First-principles data

According to SOGGA, ScAuS2 in P3m1 (remark: doubtful) has a one-third of the trace of the high-frequency dielectric tensor of 11.51 and a static refractive index n(0) averaged over directions of 3.392.
At the DFT-r2SCAN level, LiSr2CuO4 in P4/mmm (with the lattice vectors of LiSr2AgO4) (remark: doubtful) shows a one-third of the trace of the high-frequency dielectric tensor of 4.538 and a static refractive index n(0) averaged over directions of 2.130.
At the HLE16 level, GaGeO3 in P-31m shows a one-third of the trace of the high-frequency dielectric tensor of 3.369, a static refractive index n(0) averaged over directions of 1.835 and a birefringence Δn (n_e − n_o) of 0.052.
At the r2SCAN+D3(BJ) level, post-perovskite MgGeO3 in Cmcm shows a one-third of the trace of the high-frequency dielectric tensor of 3.632 and a static refractive index n(0) averaged over directions of 1.906. Experiment gives MgGeO3 (phase not stated) a refractive index of 1.741 (at 589 nm, least principal value).
According to DFT-PBEsol, CaSnPbTe3 in Imm2 (remark: doubtful) has a one-third of the trace of the high-frequency dielectric tensor of 20.12 and a static refractive index n(0) averaged over directions of 4.485.
According to DFT-PBEsol, ordered Cs2Si0.5Ge0.5S3 in Cm has a one-third of the trace of the high-frequency dielectric tensor of 3.719 and a static refractive index n(0) averaged over directions of 1.928.
According to DFT-PBEsol, RaSrBr4 in R-3m has a one-third of the trace of the high-frequency dielectric tensor of 3.388, a static refractive index n(0) averaged over directions of 1.841 and a birefringence Δn (n_e − n_o) of 0.000.
According to HLE16, Ag2TlPO4 in I-42m has a one-third of the trace of the high-frequency dielectric tensor of 3.192 and a static refractive index n(0) averaged over directions of 1.787.
According to DFT-PBEsol, Sr2AuP in Fm-3m (remark: doubtful: two programs disagree under PBEsol) has a one-third of the trace of the high-frequency dielectric tensor of 23.35 and a static refractive index n(0) averaged over directions of 4.832.
According to DFT-PBEsol, AcY2Tl3Te6 in C2/m (remark: doubtful) has a one-third of the trace of the high-frequency dielectric tensor of 10.24 and a static refractive index n(0) averaged over directions of 3.200.
According to DFT-PBEsol, SrAg2S2 in P-3m1 (remark: doubtful) has a one-third of the trace of the high-frequency dielectric tensor of 7.869 and a static refractive index n(0) averaged over directions of 2.805.
According to DFT (LDA), ordered LiI0.5Br0.5 in I-42d has a one-third of the trace of the high-frequency dielectric tensor of 3.066, a static refractive index n(0) averaged over directions of 1.751 and a birefringence Δn (n_e − n_o) of 0.003.
At the r2SCAN+D3(BJ)-ATM level, SrGaAlS4 in P4/nbm shows a one-third of the trace of the high-frequency dielectric tensor of 4.531, a static refractive index n(0) averaged over directions of 2.129 and a birefringence Δn (n_e − n_o) of 0.143.
At the DFT-r2SCAN level, Ag2SrO2 in C2/c (remark: doubtful) shows a one-third of the trace of the high-frequency dielectric tensor of 5.494 and a static refractive index n(0) averaged over directions of 2.344.
According to DFT-PBEsol, M'-LuTaO4 in P2/c has a one-third of the trace of the high-frequency dielectric tensor of 4.807 and a static refractive index n(0) averaged over directions of 2.192. As measured, it has an electronic permittivity of 4.18 (M'-type fergusonite, P2/a, ceramic, 300 K, infrared reflectivity fit).
At the DFT (LDA) level, Mg3GeSe4 in I-42m shows a one-third of the trace of the high-frequency dielectric tensor of 6.236, a static refractive index n(0) averaged over directions of 2.497 and a birefringence Δn (n_e − n_o) of -0.072.
According to DFT-PBEsol, Cs2RbIrH6 in Fm-3m has a one-third of the trace of the high-frequency dielectric tensor of 3.767, a static refractive index n(0) averaged over directions of 1.941 and a birefringence Δn (n_e − n_o) of 0.000.
According to DFT-PBEsol, In3Ga4P7 in R3m (remark: doubtful) has a one-third of the trace of the high-frequency dielectric tensor of 11.20, an isotropic average of the lattice thermal conductivity tensor at 300 K of 32.18 W/m-K, a κ_lat ⊥ c at 300 K of 36.16 W/m-K, a lattice thermal conductivity parallel to c (300 K) of 24.20 W/m-K, an average lattice thermal conductivity of the isotopically pure crystal at 300 K of 33.12 W/m-K and a static refractive index n(0) averaged over directions of 3.346.
At the DFT-PBEsol level, LiMgH3 in R3c shows a one-third of the trace of the high-frequency dielectric tensor of 4.156, a static refractive index n(0) averaged over directions of 2.039 and a birefringence Δn (n_e − n_o) of 0.014.
At the DFT-PBEsol level, BaLuO6Br in P312 (at 6 gigapascals) (remark: doubtful) shows a one-third of the trace of the high-frequency dielectric tensor of 4.195 and a static refractive index n(0) averaged over directions of 2.048.
At the DFT-r2SCAN level, BaZrO3 in R-3 shows a one-third of the trace of the high-frequency dielectric tensor of 3.923, a static refractive index n(0) averaged over directions of 1.981 and a birefringence Δn (n_e − n_o) of -0.077. In experiments on BaZrO3 (Pm-3m), the electronic permittivity is 4.
At the DFT-r2SCAN level, Ba2Lu2O5 in P4/mmm (-3% biaxial strain in the (001) plane) shows a one-third of the trace of the high-frequency dielectric tensor of 4.052, a static refractive index n(0) averaged over directions of 2.013 and a birefringence Δn (n_e − n_o) of 0.025.
According to r2SCAN+D3(BJ), RbTlS in P3m1 has a one-third of the trace of the high-frequency dielectric tensor of 5.125 and a static refractive index n(0) averaged over directions of 2.264.
At the DFT-r2SCAN level, LaYO2Se in I4mm shows a one-third of the trace of the high-frequency dielectric tensor of 5.573, a static refractive index n(0) averaged over directions of 2.361 and a birefringence Δn (n_e − n_o) of -0.185.